* YNbO4 (P2/c): SCAN calculated smallest direct gap 4.152 eV [experimental value: YNbO4 (monoclinic fergusonite, C2/c): band gap 4.56 eV (powder, 300 K, diffuse reflectance)]
* PtPdSe₄ (P2₁/c), (010) surface plane, thickness t = 11.8 Å: PBEsol calculated smallest direct gap 0.402 eV
* BaCdSbF (P4/nmm), (100) surface plane, thickness t = 7.0 Å: HSE06@PBE calculated smallest direct gap 0.947 eV
* GaAlAs2 (R3m), (11-20) surface, 8.0 Å film: HSE06 calculated smallest direct gap 2.206 eV